Computed values

| Compound | Symmetry | Case | Method | Remark | Calculated bandgap [eV] | observed |
|---|---|---|---|---|---|---|
| BaSrTe₂ (barium strontium telluride) | R3m | (11-20) surface, 4.7-Å-thick slab | HSE06 | - | 2.54 | - |
| YNbN2 | Pnma | (010) surface, 8.1 Å film | LDA | - | 0.00 | - |
| Ti5NiGa4 | P4/mmm | (110) surface, 7.8 Å film | HSE06 | - | 0.00 | - |
| Ta-Co compound TaCo₈ | I4/mmm | (110) surface, 10.6-Å-thick slab | HSEsol | - | 0.00 | - |
| P1 S1 U1 | P4/nmm | (100) surface, 3.7-Å-thick slab | r2SCAN | - | 0.00 | bulk P1 S1 U1 (P4/nmm): band gap 0 eV (metallic, no gap) |
| Ba-Sr-Pt compound Ba₃Sr₂Pt | - | (100) thin film, ~9 Å thick, indexed on the ordered crystal's axes | r2SCAN | - | 0.00 | - |
| BaAu₄As₂ (barium gold arsenide) | - | (100) thin film, ~12 Å thick, indexed on the ordered crystal's axes | r2SCAN | - | 0.00 | - |
| MgCd₂Se₃ (magnesium cadmium selenide) | P-3m1 | - | TASK | - | 1.40 | - |
| double perovskite La₂CoPtO₆ | - | (010) surface, 11.6-Å-thick slab | r2SCAN | - | 0.63 | - |
| F6 Ge1 K2 | Fm-3m | (110) surface, 5.8-Å-thick slab | PBEsol | - | 6.38 | - |
| Sr₂CdO₃ (strontium cadmium oxide) | P-3m1 | (10-10) surface, 15.4-Å-thick slab | sX-LDA | doubtful: the cells may differ in a second way, such as a distortion that only some of them made, so their differences needn't come from the stated change | 2.24 | - |
| CdMgO2 | P1 | - | r2SCAN | - | 1.44 | - |
| Bi2 Cu2 Ge1 Hf2 Si1 | P-4m2 | - | r2SCAN+SOC | - | 0.00 | - |
| S2 Te1 | C2 | ultrathin sheet, 1 ML | r2SCAN+D4 | - | 2.06 | - |
| TeP2O6F2 | P-3 | sheet, 2 layers | HSE06+D3 | - | 5.27 | - |
| Rh2O3(II)-type Al₂O₃ | - | - | HSE06 | - | 7.53 | Al2O3 (R-3c): band gap 8.8 eV |